Simulation summary

* ScHfP2 (space group I41/amd): r2SCAN density of electronic states g(E) within roughly 0.4 eV on either side of the Fermi level 0.310 states/eV per atom
* A15 Nb₃Ga: MS-PBEl density of electronic states g(E) within roughly 0.4 eV on either side of the Fermi level 1.226 states/eV per atom
* hafnium vanadium antimonide Hf₆VSb₂ (space group P31m), neutral interstitial carbon, 27-atom cell: r2SCAN density of electronic states g(E) within roughly 0.4 eV on either side of the Fermi level 0.676 states/eV per atom
* zinc gallium oxide Zn₃GaO₄ (space group I4̄2m), neutral interstitial hydrogen, 32-atom cell: PBEsol density of electronic states g(E) within roughly 0.4 eV on either side of the Fermi level 0.094 states/eV per atom
* zirconium cobalt germanide Zr₄Co₇Ge₆ (space group Im3̄m): MS0 density of electronic states g(E) within roughly 0.4 eV on either side of the Fermi level 0.552 states/eV per atom
* Ni₃Si (trinickel silicide) (space group Pm3̄m), lithium atom occupying a nickel lattice site, 1 in 24: r2SCAN density of electronic states g(E) within roughly 0.4 eV on either side of the Fermi level 0.511 states/eV per atom
* Hf3AlN (space group Cmcm), F substituting for N, 1 in 6: r2SCAN+SOC density of electronic states g(E) within roughly 0.4 eV on either side of the Fermi level 0.477 states/eV per atom
* HfZrBi intermetallic (space group I4mm): rev-vdW-DF2 density of electronic states g(E) within roughly 0.4 eV on either side of the Fermi level 0.737 states/eV per atom
* Heusler FeCo₂Ge (space group Fm3̄m): r2SCAN+rVV10 density of electronic states g(E) within roughly 0.4 eV on either side of the Fermi level 0.250 states/eV per atom, spin polarization P close to the Fermi level 18.53 %, largest local spin magnetic moment μ_spin 3.139 μB
* Nb₂Pd₂Pt intermetallic (space group Cmcm): WC density of electronic states g(E) within roughly 0.4 eV on either side of the Fermi level 0.745 states/eV per atom
* Y₂IrAl₃ intermetallic (space group P6₃/mmc), lanthanum atom occupying an yttrium lattice site, 1 in 12: PBEsol density of electronic states g(E) within roughly 0.4 eV on either side of the Fermi level 0.602 states/eV per atom
* nickel niobium germanide NiNbGe₂ (space group P4/nmm), neutral interstitial niobium, 32-atom cell: PBEsol (remark: doubtful: the average over energy may be far from the value at the Fermi level itself, and can even change the other way) density of electronic states g(E) within roughly 0.4 eV on either side of the Fermi level 0.555 states/eV per atom
* yttrium sulfide Y₅S₆ (space group C2/m), neutral missing yttrium atom (site 3 of 3), 33-atom cell: HSE06 density of electronic states g(E) within roughly 0.4 eV on either side of the Fermi level 0.262 states/eV per atom
* LaIrZn₁₁ intermetallic (space group P1̄), neutral missing zinc atom (next to 1 Ir, 1 La and 12 Zn), 26-atom cell: HSE06 density of electronic states g(E) within roughly 0.4 eV on either side of the Fermi level 0.309 states/eV per atom
* palladium antimonide Pd₂Sb (space group Cc), bismuth atom occupying an antimony lattice site (9-fold site), 1 in 12: BEEF-vdW density of electronic states g(E) within roughly 0.4 eV on either side of the Fermi level 0.318 states/eV per atom
* NbPd₁₄Al intermetallic (space group P4/mmm): HSE06 density of electronic states g(E) within roughly 0.4 eV on either side of the Fermi level 0.612 states/eV per atom
* L21 TaCo₂Al: r2SCAN density of electronic states g(E) within roughly 0.4 eV on either side of the Fermi level 0.220 states/eV per atom, spin polarization P close to the Fermi level 96.97 %, largest local spin magnetic moment μ_spin 1.167 μB [measured: ordered moment 0.75 μB (for Co)]
* Ta₈B₁₅P (space group P6̄m2): PBEsol density of electronic states g(E) within roughly 0.4 eV on either side of the Fermi level 0.354 states/eV per atom
* tin germanide Sn₃Ge₅ (space group Cm), aluminum atom occupying a tin lattice site (site 3 of 3), 1 in 12: vdW-DF3-opt2 density of electronic states g(E) within roughly 0.4 eV on either side of the Fermi level 0.138 states/eV per atom
* Au (gold) (space group C2/m): r2SCAN (remark: doubtful) density of electronic states g(E) within roughly 0.4 eV on either side of the Fermi level 0.236 states/eV per atom
* tin germanide Sn₄Ge₃ (space group P1), neutral missing germanium atom (site 1 of 6), 28-atom cell: PBEsol (remark: doubtful: a label or description may not fit the structure that was computed) density of electronic states g(E) within roughly 0.4 eV on either side of the Fermi level 0.295 states/eV per atom
* Nb₂TiSiC₄ (space group P3m1), tantalum atom occupying a niobium lattice site (site 2 of 2), 1 in 8: r2SCAN-L density of electronic states g(E) within roughly 0.4 eV on either side of the Fermi level 0.433 states/eV per atom
* Y8GeP3Se4 (space group R-3m), S substituting for P, 1 in 6: HISS density of electronic states g(E) within roughly 0.4 eV on either side of the Fermi level 0.271 states/eV per atom
* Y₃TiGa₁₂ intermetallic (space group P4/mmm): LDA density of electronic states g(E) within roughly 0.4 eV on either side of the Fermi level 0.420 states/eV per atom
* monoclinic Pt₃Si, nickel atom occupying a platinum lattice site (site 1 of 3), 1 in 24: PBEsol density of electronic states g(E) within roughly 0.4 eV on either side of the Fermi level 0.352 states/eV per atom
* MoP (molybdenum phosphide) (space group P3m1), iron atom occupying a molybdenum lattice site, 1 in 18: HSE06 density of electronic states g(E) within roughly 0.4 eV on either side of the Fermi level 0.299 states/eV per atom, spin polarization P close to the Fermi level -2.96 %, total magnetic moment per cell 2 μB, largest local spin magnetic moment μ_spin 2.899 μB
* Hf2AgCu (space group P4mm), neutral B interstitial, 32-atom cell: PBEsol density of electronic states g(E) within roughly 0.4 eV on either side of the Fermi level 0.479 states/eV per atom
* NiCuAl₃ intermetallic (space group R3m): HSE06 density of electronic states g(E) within roughly 0.4 eV on either side of the Fermi level 0.278 states/eV per atom
* La10Sn4O3 (space group I4/mmm), Al substituting for Sn (9-fold site), 1 in 8: PBEsol density of electronic states g(E) within roughly 0.4 eV on either side of the Fermi level 0.865 states/eV per atom
* La2AuGe (space group P21/m), neutral Au-on-Ge antisite, 32-atom cell: BEEF-vdW density of electronic states g(E) within roughly 0.4 eV on either side of the Fermi level 1.031 states/eV per atom
* strontium rhodium arsenide SrRh₂As₂ (space group P2₁/c): PBEsol density of electronic states g(E) within roughly 0.4 eV on either side of the Fermi level 0.433 states/eV per atom, G_VRH 37.72 GPa, Hill-averaged Young's modulus 97.67 GPa, isotropic Poisson ratio (VRH) 0.295, v_L (polycrystal) 4.140 km s⁻¹, shear sound speed (polycrystalline) 2.233 km s⁻¹
* hafnium zirconium titanium arsenide HfZrTi₂As₂ (space group I4mm), neutral arsenic on the zirconium site, 30-atom cell: SOGGA11 density of electronic states g(E) within roughly 0.4 eV on either side of the Fermi level 0.613 states/eV per atom